Computed values

ordered Hf0.75Zr0.25N (Pm-3m), point defect Ti_Zr, 1 in 4 | DFT-PBE | density of states N(E) averaged over approximately EF ± 0.4 eV: 0.317 states/eV per atom
YNbO4 (P21), (100) surface, 5.2 Å film | MACE-MPA-0 (machine-learned potential) | surface energy σ: 0.81 J/m2
PdAuSn8 (C222) | DFT-PBE (remark: doubtful: it includes the strain energy of another functional's geometry) | enthalpy of formation: -0.08 eV/atom
ZrAg5Sn2 (Pmm2), point defect Bi_Sn (site 1 of 2), 1 in 8 | DFT-r2SCAN | substitution energy E_sub: 0.48 eV
ordered In0.5Al0.5As0.5Sb0.5 (R3m), (11-20) surface, 8.8 Å film | DFT (LDA) (remark: doubtful: it includes the strain energy of another functional's geometry) | surface energy σ: 0.65 J/m2
InGaAlP3 (Imm2), (010) surface, 8.0 Å film | DFT-r2SCAN (remark: doubtful: it includes the strain energy of another functional's geometry) | surface energy σ: 0.85 J/m2
zinc-blende GaAs | DFT (LDA) | volume: 22.3 A^3/atom; vs expt.: volume = 22.59 Å³/atom (diffraction)
Sb2Te3, neutral Te vacancy (3-fold site) in a sheet, under -2% of biaxial strain in its plane, 45-atom cell, Sb-rich | DFT-r2SCAN (remark: doubtful: it includes the strain energy of another functional's geometry) | E_f: 1.26 eV
AgAu7 (Fm-3m), point defect Cu_Au (next to 2 Ag and 10 Au), 1 in 28 | DFT-PBE | substitution energy E_sub: 0.06 eV
CaZn2Si2 (Imm2) | DFT-PBE | computed Eg: 0.00 eV
AlSb (F-43m), (110) surface, 6.6 Å film | r2SCAN+D3(BJ) | computed Eg: 0.25 eV; vs expt.: bulk AlSb (F-43m): band gap = 1.58 eV (indirect)
MoSeTe (P63mc), sheet, 3 layers | PBE+D3(BJ) (remark: doubtful) | CBM depth below vacuum: 3.43 eV
TiS3 (P21/m), point defect v_Ti⁰, 32-atom cell, Ti-rich | r2SCAN+rVV10 (remark: doubtful: it includes the strain energy of another functional's geometry) | E_f: 7.45 eV
ordered TaAs0.5P0.5 (Imm2), (100) surface, 10.1 Å film | DFT-PBE | density of states N(E) averaged over approximately EF ± 0.2 eV: 0.443 states/eV per atom
Mg3Zn3S5Se (P3m1), point defect v_S⁰ (site 3 of 5), 36-atom cell, from the pure elements | PBE+D3(BJ) (remark: doubtful: it includes the strain energy of another functional's geometry) | E_f: 4.48 eV
ordered In0.5Sc0.5N (Pmmn) | PET-MAD-S 1.6 (machine-learned potential) | enthalpy of formation: -1.07 eV/atom